r2SCAN gives triclinic WCuO₄ (No. 2) a highest zone-centre line's slope with pressure of 1.59 cm⁻¹ per GPa, a highest zone-centre line's Grüneisen parameter of 0.15, a highest Raman-active line's slope with pressure of 1.59 cm⁻¹ per GPa, a bulk modulus under hydrostatic pressure of 87 GPa and a highest vibration at Γ, without the longitudinal shift of 895 cm⁻¹. Experiment gives it a highest zone-centre phonon of 905.9 cm⁻¹ (single crystal, Raman scattering).

r2SCAN predicts that tetragonal PtCa₂N₂ (No. 139) has a calculated band gap of 0.10 eV.

r2SCAN predicts that the (111) surface of Ta4GaSi (P4/mcc) has a surface energy of 2.71 J/m².

r2SCAN gives rhombohedral Ca₇MnZr₈B₁₆O₄₈ (No. 148) an energy of formation of -3.12 eV per atom.